BaRu2Sb2 (I4/mmm) was studied in DFT-r2SCAN (remark: without LO-TO splitting), where its top optical phonon equals 243 cm⁻¹.
Within PET-OMat-S (machine-learned potential), B19 WIr (Pmma) (+0.8% biaxial strain in the (001) plane) (remark: without LO-TO splitting) is found to have a top optical phonon of 177 cm⁻¹.
YSbO4 (I4_1/amd) was studied in DFT-r2SCAN (remark: without LO-TO splitting), where its top optical phonon equals 823 cm⁻¹.
Within DFT-r2SCAN, HfAg2 (P4/nmm) (remark: without LO-TO splitting) is found to have a top optical phonon of 166 cm⁻¹.
Ta4AuC2S (P-6m2) was studied in MACE-MPA-0 (machine-learned potential) (remark: doubtful: it relaxed to a cell whose proportions differ from the given one's by over 8%; without LO-TO splitting), where its top optical phonon equals 538 cm⁻¹.
cubic LaFeO3 (Pm-3m) was studied in DFT-PBEsol (remark: doubtful; without LO-TO splitting), where its top optical phonon equals 652 cm⁻¹. When LaFeO3 (Pnma) is measured, the highest zone-centre phonon is 641.9 cm⁻¹ (powder, 80 K, Raman).
Within PET-OMat-S (machine-learned potential), TiCuAl2 (Imm2) (on the lattice of CoCuAl2) (remark: without LO-TO splitting) is found to have a top optical phonon of 485 cm⁻¹.
Within DFT (LDA), ordered InSe0.5S0.5 (P2/m) (remark: doubtful: it relaxed to a cell whose proportions differ from the given one's by over 8%; without LO-TO splitting) is found to have a top optical phonon of 305 cm⁻¹.
Within DFT-PBEsol, Hf2ZrCN2 (P3m1) (+3% uniaxial strain along [11-20], other dimensions held) (remark: without LO-TO splitting) is found to have a top optical phonon of 601 cm⁻¹.
HfZrTiSe6 (P3m1) (on the lattice of HfZrTiS6) was studied in rVV10 (remark: without LO-TO splitting), where its top optical phonon equals 292 cm⁻¹.
CaCd3O4 (Pmmm) was studied in DFT-PBEsol (remark: without LO-TO splitting), where its top optical phonon equals 432 cm⁻¹.
ordered Hf0.5Ti0.5Se2 (P2/m) was studied in vdW-DF2 (remark: without LO-TO splitting), where its top optical phonon equals 234 cm⁻¹.
Within PET-MAD-S 1.6 (machine-learned potential), BaMg2AsBi (P3m1) (remark: without LO-TO splitting) is found to have a top optical phonon of 258 cm⁻¹.
Within DFT-PBEsol, ordered In0.5Al0.5BP2 (Pmm2) (at 10 GPa) (remark: without LO-TO splitting) is found to have a top optical phonon of 693 cm⁻¹.
PbZrO3 (P21/m) (at 8 GPa) was studied in DFT-r2SCAN (remark: without LO-TO splitting), where its top optical phonon equals 679 cm⁻¹.
Within AM05, Ti2Cd (I4/mmm) (remark: without LO-TO splitting) is found to have a top optical phonon of 279 cm⁻¹.
Within CHGNet 0.3.0 (machine-learned potential), Tl3H2Cl (Immm) (at 1.5 GPa) (remark: without LO-TO splitting) is found to have a top optical phonon of 869 cm⁻¹.
La2PtS (R-3m) was studied in DFT-HSE06 (remark: without LO-TO splitting), where its top optical phonon equals 212 cm⁻¹.
Within DFT-r2SCAN, BaBiSbO6 (P312) (on the lattice of BaBiAsO6) (remark: without LO-TO splitting) is found to have a top optical phonon of 680 cm⁻¹.
Within DFT-r2SCAN, AgGaSSe (I212121) (remark: without LO-TO splitting) is found to have a top optical phonon of 343 cm⁻¹.
Within PET-OMat-S (machine-learned potential), Cd3Hg3Se5Te (P3m1) (-0.5% biaxial strain in the (10-10) plane) (remark: without LO-TO splitting) is found to have a top optical phonon of 175 cm⁻¹.
Ca3SiF2 (Cmcm) was studied in DFT-PBEsol (remark: without LO-TO splitting), where its top optical phonon equals 444 cm⁻¹.
Cs2NaFeCl6 double perovskite (Fm-3m) (+2.25% shear strain between [001] and [110]) was studied in DFT-r2SCAN (remark: without LO-TO splitting), where its top optical phonon equals 287 cm⁻¹. In experiments on unstrained Cs2NaFeCl6 (Fm-3m), the highest zone-centre phonon is 299.7 cm⁻¹ (single crystal, 110 K, polarised Raman scattering).
Within DFT-r2SCAN, CdAs2 (Pna2_1) (remark: without LO-TO splitting) is found to have a top optical phonon of 262 cm⁻¹.
Ca2AlSbO6 (C2/m) was studied in SevenNet-0+D3(BJ) (machine-learned potential) (remark: without LO-TO splitting), where its top optical phonon equals 783 cm⁻¹.
chalcopyrite MgSiP2 (I-42d) was studied in PET-OMAD-S (machine-learned potential) (remark: without LO-TO splitting), where its top optical phonon equals 477 cm⁻¹.
Within DFT-r2SCAN, Y3RuZn2 (P4/mmm) (remark: without LO-TO splitting) is found to have a top optical phonon of 196 cm⁻¹.
PbSnTe2 (R3m) (-2.4% uniaxial strain along [1-100]) was studied in CHGNet 0.3.0 (machine-learned potential) (remark: without LO-TO splitting), where its top optical phonon equals 95 cm⁻¹. Experiment gives unstrained Pb0.5Sn0.5Te (alloy, cubic rocksalt, Fm-3m) a highest zone-centre phonon of 29.04 cm⁻¹ (5 K, inelastic neutron scattering).
Within DFT-PBEsol, MgY2Ag (P4/mmm) (remark: without LO-TO splitting) is found to have a top optical phonon of 229 cm⁻¹.
Ba2Ca2As2O (I4/mmm) was studied in SevenNet-0 (machine-learned potential) (remark: without LO-TO splitting), where its top optical phonon equals 236 cm⁻¹.
ordered Ga0.5Al0.5As0.5Sb0.5 (P3m1) (at 6 GPa) was studied in DFT-r2SCAN (remark: without LO-TO splitting), where its top optical phonon equals 364 cm⁻¹.
Within DFT-r2SCAN, CaZnGe (P6_3/mmc) (remark: without LO-TO splitting) is found to have a top optical phonon of 239 cm⁻¹.